Computed values

C12H13F3N2O5 [P1] by r²SCAN+rVV10 -> C45 7.6 GPa, C46 -2.6 GPa, C56 -1.4 GPa
NaCl-type CeSb by r²SCAN+rVV10 -> C11 139 GPa, C12 9.1 GPa, C44 21.7 GPa
Rh5Si3 [Pbam, No. 55] by DFT-r2SCAN -> C11 260 GPa, C12 143 GPa, C13 203 GPa, C22 242 GPa, C23 202 GPa, C33 396 GPa
Cu3Al [R-3m, No. 166] by DFT-r2SCAN -> C11 266 GPa, C12 110 GPa, C13 67.8 GPa, C33 293 GPa, C44 42.7 GPa, C14 -58.3 GPa
C7H6N4NiS2 [P21/c, No. 14] by r²SCAN+rVV10 -> C44 4.2 GPa, C55 5.7 GPa, C66 1.3 GPa, C15 -0.2 GPa, C25 -1.0 GPa, C35 -1.3 GPa
Ca2Pt6Si [C2/m, No. 12] by DFT-r2SCAN -> C44 30.5 GPa, C55 51.9 GPa, C66 82.9 GPa, C15 9.1 GPa, C25 -0.3 GPa, C35 8.5 GPa
berlinite-type GaPO4 by DFT-r2SCAN -> C11 66.6 GPa, C12 21.9 GPa, C13 25.2 GPa, C33 106 GPa, C44 37.5 GPa, C14 4.1 GPa; vs expt.: C11 = 66.6 GPa (experiment quoted from Wallnöfer et al.), C12 = 21.8 GPa (experiment quoted from Wallnöfer et al.), C13 = 24.87 GPa (alpha-quartz type, single crystal, 298 K), C33 = 102.13 GPa (alpha-quartz type, single crystal, 298 K), C44 = 37.66 GPa (alpha-quartz type, single crystal, 298 K)
Mn2Co2Al7 [C2/m, No. 12] by DFT-r2SCAN -> C44 96.4 GPa, C55 79.7 GPa, C66 103 GPa, C15 3.0 GPa, C25 7.3 GPa, C35 -1.5 GPa